Sn3Si in P3m1 by LAK (remark: doubtful) => electronic density of states near the Fermi level (within about 0.2 eV) 0.076 states/eV per atom
hexagonal AgAl intermetallic in P-6m2, ε_biax = +2.4% in the (0001) plane, all other strains zero by DFT-PBEsol => electronic density of states near the Fermi level (within about 0.2 eV) 0.261 states/eV per atom, average Fermi velocity 9.660 10⁵ m/s, total energy per atom referenced to zero strain 13.03 meV atom⁻¹, average of the two in-plane principal stresses (tension taken as positive) 4.941 GPa
cubic Ba2CuWO6 (barium copper tungsten oxide) in Fm-3m, under +1.2% shear between [110] and [001] by DFT (LDA) => electronic density of states near the Fermi level (within about 0.2 eV) 0.393 states/eV per atom, largest atomic spin magnetic moment 0.000 μB
L12 Fe3Ni in Pm-3m by WC => electronic density of states near the Fermi level (within about 0.2 eV) 1.317 states/eV per atom, average Fermi velocity 2.703 10⁵ m/s, spin polarization near the Fermi level -41.58 %, largest atomic spin magnetic moment 2.534 μB
orthorhombic IrPdSi2 (iridium palladium silicide) in Pmn2_1, biaxially strained by -1.5% in the (001) plane by DFT (r2SCAN) => electronic density of states near the Fermi level (within about 0.2 eV) 0.160 states/eV per atom, total energy per atom referenced to zero strain 7.517 meV atom⁻¹, average of the two in-plane principal stresses (tension taken as positive) -5.605 GPa
SbB3N4 in Pmm2 by PBE+D3(BJ) => electronic density of states near the Fermi level (within about 0.2 eV) 0.223 states/eV per atom
cubic Co2BeGa intermetallic in Fm-3m, in the unit cell of Co2MnGa by DFT-PBE (remark: doubtful) => electronic density of states near the Fermi level (within about 0.2 eV) 0.525 states/eV per atom
AuIn2Sb2 in P-3m1, at 2 GPa by revPBE+D3(BJ) => electronic density of states near the Fermi level (within about 0.2 eV) 0.544 states/eV per atom
TaTe2 (tantalum telluride), ultrathin sheet by DFT (r2SCAN) => electronic density of states near the Fermi level (within about 0.2 eV) 0.698 states/eV per atom
trigonal NbMoS2Se2 in P3m1, biaxially strained by +0.8% in the (0001) plane by GFN1-xTB (tight binding) => electronic density of states near the Fermi level (within about 0.2 eV) 0.791 states/eV per atom, total energy per atom referenced to zero strain 1.140 meV atom⁻¹, average of the two in-plane principal stresses (tension taken as positive) 1.139 GPa
B2 LiAu, biaxially strained by +3% in the (111) plane by DFT-PBEsol => electronic density of states near the Fermi level (within about 0.2 eV) 0.233 states/eV per atom, average Fermi velocity 11.18 10⁵ m/s, total energy per atom referenced to zero strain 11.65 meV atom⁻¹, average of the two in-plane principal stresses (tension taken as positive) 4.068 GPa
NiSi in Pmmn, +1.2% uniaxial strain along [010] by DFT-PBEsol => electronic density of states near the Fermi level (within about 0.2 eV) 0.271 states/eV per atom, average Fermi velocity 5.807 10⁵ m/s, total energy per atom referenced to zero strain 0.255 meV atom⁻¹, uniaxial tensile stress (negative in compression) 0.361 GPa
AuScNI in R3m by rev-vdW-DF2 => electronic density of states near the Fermi level (within about 0.2 eV) 0.037 states/eV per atom
rhombohedral Hf2Cr3CN4 in R-3m, in the unit cell of Hf2Ti3CN4 by DFT (LDA) => electronic density of states near the Fermi level (within about 0.2 eV) 0.595 states/eV per atom, spin polarization near the Fermi level 55.12 %, largest atomic spin magnetic moment 2.639 μB
orthorhombic ordered Ta0.25Nb0.75P in Pmm2, biaxially strained by +2.4% in the (010) plane by SCAN (remark: doubtful: the k-mesh, or the interpolation on it, may be too coarse) => electronic density of states near the Fermi level (within about 0.2 eV) 0.124 states/eV per atom
SnSeTe, ultrathin sheet by DFT (LDA) => electronic density of states near the Fermi level (within about 0.2 eV) 0.636 states/eV per atom
Cu by DFT-PBE => electronic density of states near the Fermi level (within about 0.2 eV) 0.306 states/eV per atom, average Fermi velocity 10.79 10⁵ m/s, shear modulus (VRH average) 53.23 GPa, E_VRH 142.8 GPa, elastic constant C11 186.4 GPa, elastic constant C44 82.76 GPa [measured: shear modulus 45 GPa (fcc), Young's modulus 123 GPa (fcc), C11 170 GPa (single crystal, 300 K, ultrasonic pulse-echo), C44 75.3 GPa (fcc, single crystal, 298 K)]
tetragonal LaRu2Ge2 (lanthanum ruthenium germanide) in I4/mmm, ε_biax = +2% in the (110) plane, all other strains zero by DFT-PBE => electronic density of states near the Fermi level (within about 0.2 eV) 0.469 states/eV per atom, total energy per atom referenced to zero strain 12.03 meV atom⁻¹, average of the two in-plane principal stresses (tension taken as positive) 4.717 GPa
tetragonal ScTaPd6 intermetallic in P4/mmm, ε = +4.5% along [001], all other strain components zero by DFT-PBEsol (remark: doubtful) => electronic density of states near the Fermi level (within about 0.2 eV) 0.239 states/eV per atom
cubic BaSrMgReO6 in F-43m by DFT-PBEsol => electronic density of states near the Fermi level (within about 0.2 eV) 0.394 states/eV per atom, spin polarization near the Fermi level 74.57 %, largest atomic spin magnetic moment 0.722 μB
Zr3CN in R3c, +2% biaxial strain in the (10-10) plane by DFT-PBE => electronic density of states near the Fermi level (within about 0.2 eV) 0.744 states/eV per atom, total energy per atom referenced to zero strain 11.00 meV atom⁻¹, average of the two in-plane principal stresses (tension taken as positive) 5.874 GPa
HfAu2 in I4/mmm, at 8 GPa by DFT (r2SCAN) => electronic density of states near the Fermi level (within about 0.2 eV) 0.447 states/eV per atom, average Fermi velocity 3.245 10⁵ m/s
cubic Hg2O (mercury oxide) in Pn-3m, under 2 GPa pressure by r²SCAN+D3(BJ) (remark: doubtful) => electronic density of states near the Fermi level (within about 0.2 eV) 0.225 states/eV per atom
tetragonal MgZnGa intermetallic in I-4m2 by DFT-PBEsol => electronic density of states near the Fermi level (within about 0.2 eV) 0.463 states/eV per atom, average Fermi velocity 11.19 10⁵ m/s